Computed values

r²SCAN+U shifted to the HSE06 gap predicts that K2Ni(SeO4)2·6H2O (#14) has a refractive index n (λ → ∞) of 1.56, an electronic dielectric constant of 2.43, a n at 589 nm of 1.57, a static electronic birefringence of 0.012, a refractive-index anisotropy at 589 nm of 0.012 and an Abbe value of 61. As measured, it has a size of the birefringence of 0.0246 (monoclinic Tutton's salt, single crystal, at 589 nm).

r²SCAN+rVV10 shifted to the HSE06 gap predicts that RbPbPS4 (#62) has a refractive index n (λ → ∞) of 2.31, an electronic dielectric constant of 5.35, a n at 589 nm of 2.43, a static electronic birefringence of 0.089, a refractive-index anisotropy at 589 nm of 0.126 and an Abbe value of 14.

r²SCAN shifted to the HSE06 gap gives PtSiP (#4) a refractive index n (λ → ∞) of 4.34, an electronic dielectric constant of 18.8, a n at 589 nm of 4.71, a static electronic birefringence of 0.411, a refractive-index anisotropy at 589 nm of 0.523 and an optical absorption edge at 1 μm⁻¹ (direct transitions only) of 1.05 eV.

r²SCAN shifted to the HSE06 gap gives c-Hf3N4 a refractive index n (λ → ∞) of 3.03, an electronic dielectric constant of 9.19, a n at 589 nm of 3.22, an optical absorption edge at 1 μm⁻¹ (direct transitions only) of 2.93 eV, a computed absorption threshold measured from the band-gap energy of 0.98 eV and an optical absorption edge at 10 μm⁻¹ (direct transitions only) of 3.61 eV.

r²SCAN+U shifted to the HSE06 gap predicts that Sr2CoGaO5 (#36) has a refractive index n (λ → ∞) of 1.97, an electronic dielectric constant of 3.87, a n at 589 nm of 2.03, a static electronic birefringence of 0.094, a refractive-index anisotropy at 589 nm of 0.106 and an Abbe value of 18.

r²SCAN+rVV10 shifted to the HSE06 gap predicts that CuI2Cl (#11) has a refractive index n (λ → ∞) of 2.67, an electronic dielectric constant of 7.15, a n at 589 nm of 3.69, a static electronic birefringence of 0.982, a refractive-index anisotropy at 589 nm of 2.377 and an optical absorption edge at 1 μm⁻¹ (direct transitions only) of 1.83 eV.

r²SCAN+U shifted to the HSE06 gap gives tavorite LiFe(SO4)F a refractive index n (λ → ∞) of 1.61, an electronic dielectric constant of 2.61, a n at 589 nm of 1.63, a static electronic birefringence of 0.017, a refractive-index anisotropy at 589 nm of 0.017 and an Abbe value of 66.

r²SCAN shifted to the HSE06 gap predicts that Na2Mn2GeS6 (#12) has a refractive index n (λ → ∞) of 2.66, an electronic dielectric constant of 7.10, a n at 589 nm of 2.75, a static electronic birefringence of 0.640, a refractive-index anisotropy at 589 nm of 0.968 and an optical absorption edge at 1 μm⁻¹ (direct transitions only) of 1.83 eV.

r²SCAN+rVV10 shifted to the HSE06 gap predicts that LiBaNpSe3 (#63) has a refractive index n (λ → ∞) of 2.44, an electronic dielectric constant of 5.97, a n at 589 nm of 2.67, a static electronic birefringence of 0.135, a refractive-index anisotropy at 589 nm of 0.227 and an optical absorption edge at 1 μm⁻¹ (direct transitions only) of 1.73 eV.

r²SCAN shifted to the HSE06 gap predicts that TiFeRuSn (F-43m) has a refractive index n (λ → ∞) of 6.02, an electronic dielectric constant of 36.3, a n at 589 nm of 4.21, an optical absorption edge at 1 μm⁻¹ (direct transitions only) of 0.35 eV, a computed absorption threshold measured from the band-gap energy of 0.27 eV and an optical absorption edge at 10 μm⁻¹ (direct transitions only) of 0.99 eV.

r²SCAN+rVV10 shifted to the HSE06 gap predicts that Sr2ThS4 (#55) has a refractive index n (λ → ∞) of 2.23, an electronic dielectric constant of 4.99, a n at 589 nm of 2.33, a static electronic birefringence of 0.034, a refractive-index anisotropy at 589 nm of 0.040 and an Abbe value of 17.

r²SCAN+U shifted to the HSE06 gap gives BaCrF4 (#140) a refractive index n (λ → ∞) of 1.51, an electronic dielectric constant of 2.29, a n at 589 nm of 1.52, a static electronic birefringence of 0.008, a refractive-index anisotropy at 589 nm of 0.010 and an Abbe value of 70.

r²SCAN+rVV10 shifted to the HSE06 gap predicts that Tl2SrCaCl6 (#146) has a refractive index n (λ → ∞) of 1.80, an electronic dielectric constant of 3.23, a n at 589 nm of 1.83, a static electronic birefringence of 0.025, a refractive-index anisotropy at 589 nm of 0.027 and an Abbe value of 30.

r²SCAN shifted to the HSE06 gap predicts that SrLu2S4 (Pnma) has a refractive index n (λ → ∞) of 2.35, an electronic dielectric constant of 5.52, a n at 589 nm of 2.46, a static electronic birefringence of 0.051, a refractive-index anisotropy at 589 nm of 0.065 and an optical absorption edge at 1 μm⁻¹ (direct transitions only) of 3.59 eV.

r²SCAN+rVV10 shifted to the HSE06 gap predicts that C13H11BF2N2O (#2) has a refractive index n (λ → ∞) of 1.83, an electronic dielectric constant of 3.33, a n at 589 nm of 1.92, a static electronic birefringence of 0.298, a refractive-index anisotropy at 589 nm of 0.409 and an Abbe value of 9.9.

r²SCAN+rVV10 shifted to the HSE06 gap gives KCaAsO4·8H2O (#38) a refractive index n (λ → ∞) of 1.51, an electronic dielectric constant of 2.29, a n at 589 nm of 1.52, a static electronic birefringence of 0.017, a refractive-index anisotropy at 589 nm of 0.017 and an Abbe value of 70.

r²SCAN shifted to the HSE06 gap gives alpha-Cu3(AsO4)2 (#14) a refractive index n (λ → ∞) of 1.94, an electronic dielectric constant of 3.76, a n at 589 nm of 1.99, a static electronic birefringence of 0.045, a refractive-index anisotropy at 589 nm of 0.055 and an Abbe value of 23. In experiments on it, the refractive index is 1.9 (lammerite, at 589 nm).

r²SCAN+rVV10 shifted to the HSE06 gap predicts that HfTeS4 (#12) has a refractive index n (λ → ∞) of 3.39, an electronic dielectric constant of 11.5, a n at 589 nm of 4.60, a static electronic birefringence of 0.895, a refractive-index anisotropy at 589 nm of 2.300 and an optical absorption edge at 1 μm⁻¹ (direct transitions only) of 1.63 eV.

r²SCAN+rVV10 shifted to the HSE06 gap predicts that trigonal Te (P3121) has a refractive index n (λ → ∞) of 5.37, an electronic dielectric constant of 28.9, a n at 589 nm of 6.99, a static electronic birefringence of 1.193, a refractive-index anisotropy at 589 nm of 0.237 and an optical absorption edge at 1 μm⁻¹ (direct transitions only) of 0.68 eV. When Te (P3121) is measured, the refractive index is 4.8 (single crystal, at 10600 nm, light polarisation listed as parallel, [100] acoustic wave), the electronic permittivity is 23 (in the basal plane, handbook value) and the size of the birefringence is 1.45 (single crystal).

r²SCAN+U+rVV10 shifted to the HSE06 gap predicts that CsCrI3 (#60) has a refractive index n (λ → ∞) of 2.00, an electronic dielectric constant of 4.02, a n at 589 nm of 2.14, a static electronic birefringence of 0.023, a refractive-index anisotropy at 589 nm of 0.122 and an optical absorption edge at 1 μm⁻¹ (direct transitions only) of 2.35 eV.

r²SCAN+rVV10 shifted to the HSE06 gap predicts that C16H12F3NO4 (P-1) has a refractive index n (λ → ∞) of 1.87, an electronic dielectric constant of 3.51, a n at 589 nm of 2.04, a static electronic birefringence of 0.680, a refractive-index anisotropy at 589 nm of 1.001 and an optical absorption edge at 1 μm⁻¹ (direct transitions only) of 2.85 eV.

r²SCAN+rVV10 shifted to the HSE06 gap predicts that CdSb2H4F16 (#2) has a refractive index n (λ → ∞) of 1.44, an electronic dielectric constant of 2.06, a n at 589 nm of 1.44, a static electronic birefringence of 0.033, a refractive-index anisotropy at 589 nm of 0.034 and an Abbe value of 86.

r²SCAN shifted to the HSE06 gap gives Mg3IO6 (#148) a refractive index n (λ → ∞) of 1.95, an electronic dielectric constant of 3.80, a n at 589 nm of 2.04, a static electronic birefringence of 0.035, a refractive-index anisotropy at 589 nm of 0.010 and an optical absorption edge at 1 μm⁻¹ (direct transitions only) of 2.79 eV.

r²SCAN+U shifted to the HSE06 gap gives CsMoP2O7 (#14) a refractive index n (λ → ∞) of 1.72, an electronic dielectric constant of 2.97, a n at 589 nm of 1.75, a static electronic birefringence of 0.021, a refractive-index anisotropy at 589 nm of 0.024 and an Abbe value of 43.